DFT results

1. SiC (P-6m2): r²SCAN mh* (harmonic average over directions) 0.531 m_0; vs measured: SiC (6H, P63mc): hole mass 1 m_e
2. Ag, P = 20 GPa: SCC-DFTB (tight binding) calculated band gap Eg 0.00 eV; vs measured: Ag (Fm-3m) at ambient pressure: band gap 0 eV (a metal, no gap)
3. BeO (P42/mnm): LDA formation energy -3.02 eV atom⁻¹; vs measured: BeO (P63mc): formation enthalpy -3.103 eV/atom (298 K)
4. ScYGaN3 (P3m1): PET-MAD-S 1.6 (machine-learned potential) lowest optical-branch frequency at the BZ center (negative for an imaginary mode) 90.24 cm^-1
5. WMoGeSi (Pmm2): LDA V/N 14.8 Å³ per atom
6. fluorite-type PtGa2 (Fm-3m): WC compression modulus 118 GPa
7. villiaumite (NaF), under uniaxial strain of -3% in the [110] direction: r2SCAN+D4 V/N 11.7 Å³ per atom; vs measured: unstrained NaF (Fm-3m): volume 12.49 Å³/atom (341 K, diffraction)
8. antifluorite K2Te, -1% isotropic strain within the (001) plane: HSE06 calculated lowest direct band-gap energy E_dir 3.004 eV